{"compound": "Hf₅Pt₃Si₈", "space_group": "Pm, #6", "method": "r2SCAN", "calculated VBM–CBM gap [eV]": 0.00}
{"compound": "Nb₂O₅", "space_group": "Pmmn, #59", "method": "PBE0", "calculated VBM–CBM gap [eV]": 4.47, "lab value": "Nb2O5 (amorphous): band gap 3.4 eV"}
{"compound": "Hf₂Fe₄InAs", "space_group": "R3̄m, #166", "method": "SCAN", "calculated VBM–CBM gap [eV]": 0.49}
{"compound": "AlBN₂", "space_group": "P6̄m2, #187", "system": "at 2 GPa", "method": "LDA", "calculated VBM–CBM gap [eV]": 2.06}
{"compound": "KYS₂", "space_group": "R3̄m, #166", "system": "-1.5% biaxial strain in the (0001) plane", "method": "HSE06@PBE", "calculated VBM–CBM gap [eV]": 3.34, "lab value": "KYS2 (R-3m): optical gap 4.01 eV (at room temperature, from photoluminescence excitation spectra, on an Eu-doped single crystal)"}
{"compound": "orthorhombic YAlO₃", "method": "PBE0@PBE", "calculated VBM–CBM gap [eV]": 8.44}
{"compound": "CdI2-type HfS₂", "method": "HSEsol", "calculated VBM–CBM gap [eV]": 1.57, "lab value": "band gap 1.96 eV (1T octahedral layered)"}
{"compound": "TiFeO₃", "space_group": "Cmcm, #63", "method": "PW91", "calculated VBM–CBM gap [eV]": 0.00}
{"compound": "NbH", "space_group": "I4/mmm", "system": "+1.5% biaxial strain in the (001) plane", "method": "LDA", "calculated VBM–CBM gap [eV]": 0.00}
{"compound": "ordered Mg₀.₂₅Zn₀.₇₅S", "space_group": "P4̄3m, #215", "system": "-1.5% biaxial strain in the (111) plane", "method": "HSE06@PBE", "calculated VBM–CBM gap [eV]": 3.40, "lab value": "Mg0.25Zn0.75S (alloy, P63mc): band gap 3.95 eV (film, 300 K, optical transmission)"}
{"compound": "cubic HfO₂", "method": "HSE06@PBE", "calculated VBM–CBM gap [eV]": 5.57, "lab value": "HfO2 (phase not stated): band gap 5.6 eV (approximate, gate dielectric)"}
{"compound": "LuAlO₃", "space_group": "C2/m, #12", "method": "PBE0@PBE", "calculated VBM–CBM gap [eV]": 6.78}